Simulation summary

Within HSE06, BiAuSCl2 (space group Cmcm) is found to have a calculated direct band gap of 2.16 eV.
Within r²SCAN, HgS (space group Pnma, orthorhombic) is found to have an optical dielectric constant calculated with r2SCAN of 7.05. In experiments on HgS (β, cubic, F-43m), the electronic permittivity is 11.3.
orthorhombic YVO3 was studied in r2SCAN+rVV10, where its formation energy from the elements equals -3.4 eV atom⁻¹.
Within r2SCAN+U, CaMn3O6 (space group C2/c, monoclinic) is found to have a mean atomic volume of 11 Å³/atom. As measured, CaMn3O6 (P21/c) has a volume of 10.85 Å³/atom (diffraction).
Within r²SCAN, LiMnInS3 (space group R3m, rhombohedral) is found to have a magnetization allowing for noncollinear spins of 0.00 T and a net moment per magnetic atom from an unconstrained noncollinear calculation of 0.00 μB.
Na4FeI6F (space group F-43m, cubic) was studied in r2SCAN+U, where its current spin polarization P (maximized over direction) equals 0.0 %, its largest altermagnetic splitting between spin-up and spin-down bands equals 0.00 eV and its average altermagnetic spin splitting equals 0.000 eV.
Within PBE, Ti2NiRuSb2 (space group I-42d, tetragonal) is found to have a magnetic moment per atom of 0.0 μ_B/atom.
NiGa2S4 (space group P-3m1, trigonal) (species: Li) was studied in r2SCAN+rVV10, where its negative of the reaction energy with solid lithium equals 2.22 eV per Li atom and its weight gain in the first step of lithium uptake equals 3.8 %.